Simulation summary

tetragonal LaPdGa5 (P4/mmm) by PET-OMAD-S (machine-learned potential) -> formation energy -0.53 eV/atom
hexagonal PrPdSn (P-62m) by r²SCAN -> density of states within about 0.2 eV of the Fermi level 0.963 states/eV per atom, spin polarisation near the Fermi level 73.36 %, largest spin moment on one atom 2.147 μB
tetragonal HfTiZn (P4/nmm) by HSE (remark: doubtful: it relaxed to a cell whose proportions differ from the given one's by over 8%) -> lowest optical phonon at the zone centre (negative if imaginary) 64.01 cm⁻¹
orthorhombic IF5 (Cmc2_1) by rVV10 -> volume 16.0 Å³/atom [experiment: IF5 (C2/c): volume 15.91 Å³/atom (diffraction)]
monoclinic Sc4S3O3 (C2) by GGA-PBEsol -> electron effective mass 0.63 m_e
trigonal BaMgAu2Al2 (P-3m1) by r²SCAN (remark: doubtful) -> Drude plasma energy (along c) 1.054 eV, resistivity times mean free path, ρλ (along c) 266.9 10⁻¹⁶ Ω m²
cubic Gd3AlC (Pm-3m), -1.2% biaxial strain in the (001) plane by GGA-PBEsol -> density of states within about 0.2 eV of the Fermi level 0.545 states/eV per atom, spin polarisation near the Fermi level -16.03 %, largest spin moment on one atom 6.931 μB, energy relative to the unstrained cell 3.676 meV/atom, mean in-plane stress, positive in tension -2.150 GPa
rhombohedral BaSrPdGa (R3m) by vdW-DF2 -> volume 38.6 Å³/atom